Calculations on the hafnium niobium titanium oxide HfNbTi2O8 (space group Pmmm, No. 47) (+2% biaxial strain in the (100) plane, other dimensions held) with DFT-PBE yield a mean nearest-neighbor separation of 2.038 Å, a min. Hf–1NN distance of 2.064 Å and a longest Hf–X distance (X = first-shell neighbor) of 2.120 Å.
Calculations on a sheet of ZrTiTe4 with DFT-PBEsol yield an a of 3.763 Å, a length of lattice vector b of 6.527 Å, a mean nearest-neighbor separation of 2.784 Å, a thickness between the outermost atoms of 3.623 Å, a min. Te–1NN distance of 2.768 Å and a longest Te–X distance (X = first-shell neighbor) of 2.859 Å.
Calculations on In3P2As (space group P3m1, No. 156) with PET-OMat-S+D3(BJ) (machine-learned potential) (remark: without LO-TO splitting) yield a highest Γ-point phonon frequency of 321 cm⁻¹.
Calculations on the tungsten molybdenum selenide WMoSe4 (space group P-6m2, No. 187) (+3% biaxial strain in the (0001) plane, other dimensions held) with PBE+D3(BJ) yield an energy difference ΔE with respect to the unstrained lattice of 23.47 meV/atom and an average in-plane stress (tensile positive) of 6.184 GPa.
With DFT-PBE, we obtain for WSiC2 (space group P3m1, No. 156) (+2.4% biaxial strain in the (10-10) plane) a cell volume per atom of 12.1 Å³/atom.
With DFT-PBE, we obtain for Ga2PSb (space group P3m1, No. 156) (-1% biaxial strain in the (0001) plane) an a of 4.090 Å, a c lattice constant of 6.860 Å, a volumetric mass density of 4.882 g/cc, a mean nearest-neighbor separation of 2.459 Å, a min. P–1NN distance of 2.390 Å and a longest P–X distance (X = first-shell neighbor) of 2.470 Å.
Calculations on Ba2SnVO6 (space group P4/mmm) with DFT-PBE yield a mean density of states in a window of roughly ±0.2 eV centred on EF of 0.315 states/eV per atom, an electron spin polarization in an energy window around EF of 99.61 % and a largest local magnetic moment (spin contribution) of 0.977 μ_B.
Calculations on the indium sulfide InS (space group I4/mcm, No. 140) with DFT-PBE (remark: without LO-TO splitting) yield a highest Γ-point phonon frequency of 321 cm⁻¹. Experiment gives InS (Pnnm) a highest zone-centre phonon of 317.6 cm⁻¹ (single crystal, 300 K, Raman scattering).